Simulation summary

With DD-PBE0, we obtain for SrCl₄ in P1̄, triclinic a theoretical band gap of 5.29 eV.
With GGA-PBEsol, we obtain for Rb₃CuI₂ in Immm, orthorhombic (lattice parameters set to Rb₃AuI₂ values) (remark: without LO-TO splitting) a highest-frequency Γ mode without LO–TO splitting of 85 cm⁻¹.
Calculations on ScRh₂Ni in P4/mmm, tetragonal (lattice parameters set to ScRh₂Pt values) with BEEF-vdW yield a mean density of states in a window of roughly ±0.2 eV centred on E_F of 1.356 states/eV per atom, an avg. Fermi velocity v_F of 2.758 10⁵ m/s and a maximum site-projected spin moment of 0.000 μ_B.
Calculations on HfPd in P2₁/m, monoclinic with vdW-DF2 yield a theoretical band gap of 0.00 eV.
Calculations on TiRh₂Cu in P4/mmm, tetragonal with r²SCAN yield a ρλ figure of merit for basal-plane transport of 8.163 10⁻¹⁶ Ω m² and a c-axis resistivity scaling figure of merit (ρ_0λ) of 15.10 10⁻¹⁶ Ω m².
With vdW-DF3-opt1, we obtain for MgTe in F-43m (+1.2% uniaxial strain along [110]) a theoretical E_g^dir of 2.284 eV. Experiment gives unstrained MgTe (F-43m) a band gap of 3.67 eV (2 K).
With HSE, we obtain for HfTiN₂ in Pmma, orthorhombic a theoretical band gap of 0.00 eV.
Calculations on Sr₃CoO₆ in C2/m, monoclinic (lattice parameters set to Ba₃CoO₆ values) with LDA yield a mean density of states in a window of roughly ±0.2 eV centred on E_F of 0.607 states/eV per atom, an electron spin polarization in an energy window around E_F of -95.95 % and a maximum site-projected spin moment of 1.399 μ_B.
Calculations on Ti₂Nb₃Fe in R3̄m, rhombohedral with RPA@r2SCAN yield an enthalpy of formation of 0.07 eV per atom.
With LDA, we obtain for CoAuCu in P3m1, trigonal ((112̄0)-plane biaxial strain: +3%, cell clamped out of plane) a magnetic moment of 0.56 μ_B/atom.
Calculations on Al5AsSb4 in R3m (at 3 GPa) with GGA-PBEsol yield a lowest zone-center optical phonon frequency (negative if imaginary) of 35.25 cm⁻¹.
Calculations on NaAlI₄ in I4̄, tetragonal with N12 (remark: doubtful) yield a hole eff. mass (directional harmonic avg.) of 4.746 mₑ.
With r²SCAN, we obtain for CaTiO₃ in R3̄, rhombohedral (lattice parameters set to CaZrO₃ values) a theoretical E_g^dir of 3.892 eV. Experiment gives unstrained CaTiO3 (orthorhombic perovskite, Pnma) a smallest direct gap of 3.5 eV (Gamma-Gamma, approximate).
With r²SCAN, we obtain for CuZn2AlS4 in I-42m a CBM effective mass of 0.22 mₑ.
Calculations on Sn₂PbSiO₈ in C2/m, monoclinic with r²SCAN yield a lowest zone-center optical phonon frequency (negative if imaginary) of 94.73 cm⁻¹.
Calculations on B33 ZrAl with PET-OMat-S (machine-learned potential) yield a cell volume per atom of 19.7 Å³ per atom.